With SevenNet-0 (machine-learned potential), we obtain for tetragonal Hf4GaSi (I422, No. 97) a cell volume per atom of 19.3 Å^3/atom.
Calculations on trigonal Cs2LiInCl6 (P-3m1, No. 164) (+1.5% [1-100] uniaxial strain) with vdW-DF-cx yield a cell volume per atom of 28.4 Å^3/atom. As measured, unstrained Cs2LiInCl6 (R-3m) has a volume of 28.02 Å³/atom (diffraction).
Calculations on monoclinic In2SnBi2 (C2/m, No. 12) with HSE06 hybrid DFT yield a cell volume per atom of 29.2 Å^3/atom.
With HISS+SOC, we obtain for PtPd2 (P-3m1) a cell volume per atom of 14.9 Å^3/atom.
With optB88-vdW, we obtain for monoclinic LiBiS (P2_1/m, No. 11) a cell volume per atom of 25.7 Å^3/atom.
With r2SCAN-L, we obtain for tetragonal LuCoIrGe2 (I-4m2, No. 119) a cell volume per atom of 16.4 Å^3/atom.
Calculations on rhombohedral In4P3As (R-3m, No. 166) with DFT-LDA yield a cell volume per atom of 20.5 Å^3/atom.
Calculations on cubic CdRuNiPb (F-43m, No. 216) with SevenNet-0 (machine-learned potential) yield a cell volume per atom of 17.1 Å^3/atom.
Calculations on orthorhombic Sr2Ag (Pnnm, No. 58) with MACE-MPA-0 (machine-learned potential) yield a cell volume per atom of 44.2 Å^3/atom.
Calculations on tetragonal YAl2Ga2 (I4/mmm, No. 139) with N12 yield a cell volume per atom of 19.1 Å^3/atom.
With DFT (PBEsol), we obtain for CaC2-type BaO2 ((110) in-plane biaxial strain of -3%) a cell volume per atom of 15.4 Å^3/atom. Experimentally, unstrained BaO2 (I4/mmm) has a volume of 16.33 Å³/atom (diffraction).
Calculations on δ-NbNi3 ((010) in-plane biaxial strain of +1.6%) with BLYP yield a cell volume per atom of 13.2 Å^3/atom. When unstrained NbNi3 (Pmmn) is measured, the volume is 12.32 Å³/atom (diffraction).
Calculations on hexagonal SiSn (P6_3mc, No. 186) with MACE-MPA-0 (machine-learned potential) yield a cell volume per atom of 27.3 Å^3/atom.
With PET-MAD-S 1.6 (machine-learned potential), we obtain for trigonal Ga5AlP3N3 (P3m1, No. 156) a cell volume per atom of 15.5 Å^3/atom.
With SevenNet-0 (machine-learned potential), we obtain for monoclinic Ni5Ge (P2/m, No. 10) a cell volume per atom of 11.2 Å^3/atom.
Calculations on MgCdZn3S5 (R3m) with DFT (PBEsol) yield a cell volume per atom of 20.9 Å^3/atom.
With SOGGA11, we obtain for triclinic Ti4Ta4CrMo (P-1, No. 2) ((001) in-plane biaxial strain of -3.6%) a cell volume per atom of 16.7 Å^3/atom.
Calculations on Mg2Sc2Ag3 (R-3m) with r2SCAN meta-GGA yield a cell volume per atom of 20.5 Å^3/atom.
Calculations on tetragonal BaRuAs (P4/nmm, No. 129) ((001) in-plane biaxial strain of +1%) with DFT (PBEsol) yield a cell volume per atom of 27.9 Å^3/atom.
Calculations on orthorhombic Mo2RhCu (Pmmm, No. 47) with DFT (PBEsol) yield a cell volume per atom of 13.8 Å^3/atom.
With DFT (PBEsol), we obtain for MgCdZnSe3 (R3m) a cell volume per atom of 25.5 Å^3/atom.
With DFT (PBEsol), we obtain for tetragonal Co2ZrGe2 (I4/mmm, No. 139) ((110) in-plane biaxial strain of -1.6%) a cell volume per atom of 13.9 Å^3/atom.
With HSE06 hybrid DFT, we obtain for hexagonal ZrNbAl4 (P6/mmm, No. 191) a cell volume per atom of 17.0 Å^3/atom.
With DFT (PBEsol), we obtain for tetragonal ScRu2P2 (I4/mmm, No. 139) a cell volume per atom of 14.5 Å^3/atom.
With PET-OMat-S+D3(BJ) (machine-learned potential), we obtain for orthorhombic InAsO4 (Cmcm, No. 63) a cell volume per atom of 13.4 Å^3/atom.
With r2SCAN+SOC, we obtain for MgLaCd2 (Fm-3m) a cell volume per atom of 25.5 Å^3/atom.
With PET-OMAD-S (machine-learned potential), we obtain for triclinic SrPd2Sn2 (P-1, No. 2) a cell volume per atom of 23.3 Å^3/atom.
With r2SCAN+rVV10, we obtain for monoclinic SnSeS (P2/m, No. 10) a cell volume per atom of 25.1 Å^3/atom.
With DFT (PBEsol), we obtain for rhombohedral NiMoO3 (R-3, No. 148) ((0001) in-plane biaxial strain of +2%) a cell volume per atom of 10.1 Å^3/atom.
Calculations on monoclinic BaSrCa2O8 (C2/m, No. 12) with r2SCAN meta-GGA yield a cell volume per atom of 14.2 Å^3/atom.
Calculations on monoclinic Sc2PS (C2/m, No. 12) with r2SCAN-L yield a cell volume per atom of 18.2 Å^3/atom.
Calculations on LuTiNO2 (I212121) with HISS yield a cell volume per atom of 11.1 Å^3/atom.